{"formula": "C4H12Br4FeP", "sg": "F-43m", "xc": "LDA", "largest spin moment on one atom [μB]": 3.568}
{"formula": "ZrTiSe4", "sg": "P2/m", "case": "-2% biaxial strain in the (001) plane", "xc": "r²SCAN+D3(BJ)", "density of states within about 0.2 eV of the Fermi level [states/eV per atom]": 0.117, "energy relative to the unstrained cell [meV/atom]": 5.370, "mean in-plane stress, positive in tension [GPa]": -1.852}
{"formula": "Cr3B4", "sg": "Immm", "xc": "r²SCAN-L", "density of states within about 0.2 eV of the Fermi level [states/eV per atom]": 0.654}
{"formula": "Tl2PtF6", "sg": "P-3m1", "case": "-3% uniaxial strain parallel to [1-100]", "xc": "PET-OMat-S (machine-learned potential)", "energy relative to the unstrained cell [meV/atom]": 0.965, "uniaxial stress, positive in tension [GPa]": -0.531}
{"formula": "sodium tetrathiotantalate (Na3TaS4)", "sg": "I-42m", "xc": "HSE06", "mean electron mass [m_e]": 1.02}
{"formula": "bismuth(III) fluoride (BiF3)", "sg": "P6_3/mmc", "case": "at 2.5 GPa", "xc": "r2SCAN", "onset of strong absorption (10 per μm) [eV]": 5.965, "reflectance at 589 nm [%]": 10.17, "refractive index at 589 nm": 1.937, "extinction coefficient at 589 nm": 0.000, "refractive index at 193 nm": 2.841, "extinction coefficient at 193 nm": 0.965, "experiment": "BiF3 (phase not stated) at ambient pressure: refractive index 1.74 (at 589 nm)"}
{"formula": "Ti2ZrMoO8", "sg": "P422", "xc": "r2SCAN", "volume [Å³/atom]": 10}
{"formula": "ordered NaMg0.5Hg0.5F3", "sg": "R3", "case": "R3 ordered phase, 77% dissimilar pairs", "xc": "r2SCAN", "energy of formation [eV/atom]": -2.8}
{"formula": "LaCaN", "sg": "P4/nmm", "case": "in the BaLaN lattice", "xc": "r2SCAN", "mean distance to the nearest neighbour [Å]": 2.986, "mean distance from the Ca site to its 9 nearest neighbours [Å]": 4.063}
{"formula": "ordered Cd0.8Zn0.2S", "sg": "I-4m2", "case": "-0.8% (001) biaxial strain", "xc": "PBEsol", "volume [Å³/atom]": 23}
{"formula": "stannic sulfide (SnS2)", "sg": "P2_1/c", "xc": "WC", "calculated band gap [eV]": 1.7, "experiment": "SnS2 (P-3m1): band gap 2.28 eV (single crystal, 300 K, indirect, XPS and IPES)"}
{"formula": "CoHfGe", "sg": "Pnma", "xc": "PBEsol", "calculated band gap [eV]": 0.0}
{"formula": "ordered Hf0.75Ti0.25S2", "case": "sheet", "xc": "HISS", "ionization energy [eV]": 7.3}
{"formula": "RuFe2ZnC", "sg": "P4/mmm", "xc": "TM", "density of states within about 0.2 eV of the Fermi level [states/eV per atom]": 0.591, "spin polarisation near the Fermi level [%]": -64.36, "largest spin moment on one atom [μB]": 1.972}
{"formula": "Zn2BaSi", "sg": "P6_3/mmc", "xc": "HSE06", "calculated band gap [eV]": 0.0}
{"formula": "NiCoCr6", "sg": "P-6m2", "xc": "v2-sregTM", "calculated band gap [eV]": 0.0}
{"formula": "SnMgPbS3", "sg": "P3m1", "xc": "PBEsol", "energy of formation [eV/atom]": -0.8}
{"formula": "ScHfRuIn", "sg": "P4mm", "xc": "r2SCAN", "energy of formation [eV/atom]": -0.6}
{"formula": "InTi7N2", "sg": "Fm-3m", "xc": "PBEsol", "Poisson's ratio (Hill average)": 0.309, "longitudinal speed of sound in a polycrystal [km/s]": 6.968, "transverse speed of sound in a polycrystal [km/s]": 3.663, "elastic Debye temperature [K]": 503.8}
{"formula": "In7Te", "sg": "Fm-3m", "case": "-0.8% uniaxial strain along [111]", "xc": "r2SCAN", "remark": "doubtful: the k-mesh, or the interpolation on it, may be too coarse", "lattice constant a [Å]": 9.605, "density [g/cm³]": 6.981, "longest distance from Te to its first shell of neighbours [Å]": 3.407, "mean transverse strain [%]": 0.213}
{"formula": "SbGa3P2As2", "sg": "Cm", "xc": "r2SCAN", "density of states within about 0.2 eV of the Fermi level [states/eV per atom]": 0.046}
{"formula": "WO2", "sg": "Fm-3m", "xc": "WC", "volume [Å³/atom]": 10, "experiment": "WO2 (P21/c): volume 11.09 Å³/atom (diffraction)"}
{"formula": "GaHgSe2", "sg": "I4/mcm", "case": "at 8 GPa", "xc": "SCAN", "density of states within about 0.2 eV of the Fermi level [states/eV per atom]": 0.389}
{"formula": "Ru3Si2B2", "sg": "Cmmm", "xc": "PBEsol", "lowest optical phonon at the zone centre (negative if imaginary) [cm⁻¹]": -92.71}
{"formula": "ScLuGe2O7", "sg": "C2", "xc": "PBEsol", "remark": "without LO-TO splitting", "top optical phonon [cm-1]": 910}
{"formula": "Al2Co2Ir2CuHf", "sg": "P-4m2", "xc": "PBEsol", "density of states within about 0.2 eV of the Fermi level [states/eV per atom]": 0.380}
{"formula": "Ga4BPAs4", "sg": "Imm2", "xc": "SCAN", "calculated band gap [eV]": 0.5}
{"formula": "PtRhSr2Si2", "sg": "P-4m2", "case": "in the Sr2RhCoSi2 lattice", "xc": "r2SCAN", "density of states within about 0.2 eV of the Fermi level [states/eV per atom]": 0.329}
{"formula": "ordered Sr0.5Ca0.5Pt2Sb2", "sg": "P4mm", "case": "+4.5% (001) biaxial strain", "xc": "OFR2", "volume [Å³/atom]": 23}
{"formula": "Mn2Ag2NiO6", "sg": "R3", "case": "at 4 GPa", "xc": "r2SCAN", "net moment [μB/atom]": 0.2}
{"formula": "SbSO", "sg": "I4/mmm", "xc": "r2SCAN", "energy of formation [eV/atom]": -0.8}
{"formula": "Sn2HfSe6", "sg": "R-3", "case": "+1% (0001) biaxial strain", "xc": "r²SCAN+D3(BJ)", "energy relative to the unstrained cell [meV/atom]": 1.980, "mean in-plane stress, positive in tension [GPa]": 1.215}